First-principles data

Crystal  Symmetry  Method  Remark  Volume [Å³ per atom]  measured
Sn₃Cu₂  P6₃/mmc  LDA  -  20  -
In₂MgS₂Te₂  C2  PBEsol  -  30  -
AgRbS₃  C2/c  HSE06  -  30  -
VSn2Se6  R-3  r²SCAN+D3(BJ)  not the ground state; doubtful  24  -
PdCaGe  P2₁/c  PBEsol  -  20  -
Al₅CuY₃  P6̄2m  r²SCAN+D3(BJ)-ATM  -  20  -
In2MnZr2S6  C2/m  r²SCAN  not the ground state  24  -
Ga₃ZnCo₄  R3̄m  r²SCAN  -  11  -
Cu₁₀PtAg  I4/mmm  optPBE-vdW  -  13  -
Ge₃SnSi₄  Cm  SevenNet-l3i5 (machine-learned potential)  -  23  -
Cd2Hg2STe3  Cm  PBEsol  -  32  -
SrNiO3  P63mc  r²SCAN+rVV10  -  12  -
Ca₂LiNTe  C2/m  PET-OMAD-S+D3(BJ) (machine-learned potential)  -  19  -
Zn₂Ag₃CuSi₂S₈  C2  PBEsol  -  19  -
Ga₅N₃As₂  C2  PET-OMat-S+D3(BJ) (machine-learned potential)  -  15  -
CrB-type nickel monoboride  -  SevenNet-l3i5 (machine-learned potential)  -  8  volume = 8.02 Å³/atom (diffraction)
FeHf₂N₂  I4/mmm  PBEsol  -  11  -
SiSbTe₃  R3̄  HSE06+D3  -  32  -
MnFe₂GeN  I4/mcm  SevenNet-0 (machine-learned potential)  -  11  -
Al₃RhTi₄  P1  PBEsol  -  16  -
Ni₃Nb₂  C2/m  r²SCAN+rVV10  -  13  -
Sn₃SiSe₅O₃  C2  PBEsol  -  23  -
LaMoO4  C2/c  PBEsol  -  13  -
Cr2Pd3Pt5  Pm  PET-OMat-S (machine-learned potential)  not the ground state  15  -